Calculated properties

1. Fe$_3$Sn, (0001) surface slab, about 8 Å thick, with Si for the outermost Sn: DFT-r2SCAN magnetization M 1.95 Bohr magnetons per atom
2. GaAlNP in P3m1, (11-20) surface, 5.2 Å film: DFT-HSE06 calculated electronic band gap 2.16 eV
3. hexagonal Pd$_2$Ge in P-62m, #189: DFT-PBE V/N 15.6 Å³ per atom
4. Nb$_2$CrMnP$_2$ in Pmn2$_1$, #31, (1 0 0)-oriented surface, 3.5 Å film: DFT-PBEsol average nearest-neighbor distance 2.345 Å, slab thickness between the outermost nuclei 2.261 Å, minimum atomic pair distance r$_{min}$ 2.247 Å
5. GaScIn$_2$O$_6$ in R3, #146: optB88-vdW formation energy per atom -2.44 eV atom⁻¹
6. Ge$_5$Si in P6$_3$mc, #186, neutral Ge on the Si site (GeSi), 48-atom cell, Ge-rich: MACE-MPA-0 (machine-learned potential) formation enthalpy -0.03 eV
7. Li$_2$AgIn$_2$ in R3m, #160: DFT-PBE V/N 19.7 Å³ per atom
8. Ge$_3$Si$_{12}$P in P1, #1, middle pair: DFT-PBEsol (remark: doubtful) binding energy E$_b$ of the defect pair (negative for attraction) 0.033 eV
9. β-Sn3N4 in P63/m: DFT-PBEsol Voigt–Reuss–Hill shear modulus 30.35 GPa, Hill Young's modulus E$_H$ 83.75 GPa, elastic stiffness c11 142.6 GPa, elastic stiffness c12 110.6 GPa, elastic stiffness c13 72.84 GPa [measured: Sn3N4 (γ, spinel, Fd-3m): shear modulus 64 GPa (nanoindentation)]
10. LiIrAl$_2$ in Fm-3m, #225, neutral vacant Ir site (VIr), 32-atom cell, from the pure elements: DFT-PBEsol formation enthalpy 3.20 eV
11. InGa$_2$PAs$_2$ in I-4m2, #119, (1 0 0)-oriented surface, 6.1 Å film: DFT-PBE E$_{vac}$ − E$_{CBM}$ 4.81 eV
12. TiSi in Cmmm, #65, As-on-Si substitution (AsSi), under +0.8% of biaxial strain in the (010) plane, 1 in 16: optB88-vdW average DOS within approximately ±0.4 eV of the Fermi level 0.612 states/eV per atom
13. LaRu$_2$P$_2$ in I4/mmm, #139, (1 0 1)-oriented surface, 7.5 Å film: DFT-PBEsol average DOS within approximately ±0.2 eV of the Fermi level 0.788 states/eV per atom
14. InGaAs2 in Amm2, Zn substituting for Ga (site 1 of 2), 1 in 8: DFT-PBE lattice parameter a 4.190 Å, lattice parameter b 16.87 Å, c 11.97 Å, average of the 4 shortest interatomic distances from the doping site 2.486 Å, change in cell volume per atom -0.425 %
15. Cu$_3$In$_2$AlO$_6$ in C2/m, #12, neutral vacant O site (VO) (next to 1 Al and 1 Cu), 36-atom cell, from the pure elements: vdW-DF-C09 (remark: doubtful: it includes the strain energy of another functional's geometry) formation enthalpy 3.98 eV
16. TaNb$_2$WO$_8$ in Cmm2, #35, (0 1 0)-oriented surface, 10.5 Å film: DFT-r2SCAN calculated electronic band gap 0.00 eV
17. Ba$_3$Ac in P6$_3$/mmc, #194, Sr-on-Ba substitution (SrBa), 1 in 18: DFT-r2SCAN average DOS within approximately ±0.4 eV of the Fermi level 1.734 states/eV per atom
18. Sb$_2$Se$_3$ in Pnma, #62, freestanding sheet, 1 layer: RPBE+D3 ionization potential (IP) 4.87 eV [measured: Sb2Se3 (orthorhombic, Pbnm setting, Pnma): ionisation energy 5.13 eV ((100) face, XPS valence band edge and secondary electron cut-off)]
19. HfO$_2$ in P4$_2$/nmc, #137, (1 0 0)-oriented surface, 10.7 Å film: RPBE calculated electronic band gap 3.81 eV [measured: bulk HfO2 (amorphous): band gap 5.7 eV (electron energy loss spectroscopy)]
20. ThNi2P2 in P4/nmm, (100) surface, 10.2 Å film: DFT-r2SCAN average DOS within approximately ±0.2 eV of the Fermi level 0.505 states/eV per atom
21. ZrTiSi4 in F222: DFT-PBE V/N 15.5 Å³ per atom
22. EuCuAs in P6$_3$/mmc, #194, neutral Cu on the As site (CuAs), 24-atom cell: DFT (LDA) average outward movement of the atoms coordinating the defect site 0.012 Å, greatest distance moved by any host atom 0.030 Å
23. SrLi$_3$ in Fm-3m, #225: DFT-r2SCAN calculated electronic band gap 0.00 eV
24. In$_2$Al$_3$Sb$_5$ in R3m, #160, (11-20)-oriented surface, 9.0 Å film: HSE06+D3(BJ)-ATM ionization potential (IP) 5.13 eV